Simulation summary

Task: estimate the RPBE result for TaTiSi2 (R-3m).
Answer: density of states within about 0.2 eV of the Fermi level 0.594 states/eV per atom and mean Fermi velocity 4.110 10⁵ m/s

Task: estimate the LDA result for titanium carbide (Fm-3m, No. 225) (in the unit cell of VC).
Answer: density of states within about 0.2 eV of the Fermi level 0.140 states/eV per atom, shear modulus (Hill average) 265.6 GPa, Young's modulus (Hill average) 667.2 GPa, elastic constant C11 959.4 GPa, elastic constant C12 203.7 GPa and elastic constant C44 209.1 GPa
As measured, unstrained TiC (Fm-3m) has a Young's modulus of 462 GPa (298 K), a C12 of 113 GPa and a C44 of 178 GPa (single crystal, 298 K). As measured, unstrained TiC (NaCl structure, Fm-3m) has a C11 of 500 GPa. As measured, unstrained TiC (face centered cubic, Fm-3m) has a shear modulus of 186 GPa.

Task: estimate the PBE result for rock-salt niobium carbide (Fm-3m, No. 225) (in the unit cell of NbN).
Answer: density of states within about 0.2 eV of the Fermi level 0.354 states/eV per atom, mean Fermi velocity 8.317 10⁵ m/s, shear modulus (Hill average) 224.6 GPa, Young's modulus (Hill average) 557.6 GPa, elastic constant C11 793.7 GPa and elastic constant C12 142.1 GPa
Experimentally, unstrained NbC (B1, Fm-3m) has a shear modulus of 188 GPa (300 K). Experimentally, unstrained NbC (Fm-3m) has a Young's modulus of 580 GPa. Experimentally, unstrained NbC (rock salt, Fm-3m) has a C11 of 620 GPa (single crystal) and a C12 of 200 GPa (single crystal).

Task: estimate the LDA result for vanadium rhenium telluride (VReTe4) (P-6m2, No. 187) (at a pressure of 0.5 GPa).
Answer: density of states within about 0.2 eV of the Fermi level 0.693 states/eV per atom, spin polarisation near the Fermi level -31.97 % and largest spin moment on one atom 0.909 μB

Task: estimate the PBE result for the Ru-Ir compound RuIr (Cmmm, No. 65).
Answer: density of states within about 0.2 eV of the Fermi level 1.477 states/eV per atom, mean Fermi velocity 4.813 10⁵ m/s, spin polarisation near the Fermi level -23.21 % and largest spin moment on one atom 0.684 μB

Task: estimate the PBE result for Nb2BiSbS4 (P-3m1, No. 164) (biaxially strained by +0.5% in the (0001) plane).
Answer: density of states within about 0.2 eV of the Fermi level 0.231 states/eV per atom, energy relative to the unstrained cell 0.533 meV/atom and mean in-plane stress, positive in tension 0.959 GPa

Task: estimate the PBEsol result for hcp rhenium.
Answer: density of states within about 0.2 eV of the Fermi level 0.846 states/eV per atom and mean Fermi velocity 5.542 10⁵ m/s

Q: What does LAK give for iron gallium nitride (Fe3GaN) (Pm-3m, No. 221) (remark: doubtful: a missing or small moment may come from starting with too little spin, or none)?
A: The density of states within about 0.2 eV of the Fermi level is 0.658 states/eV per atom.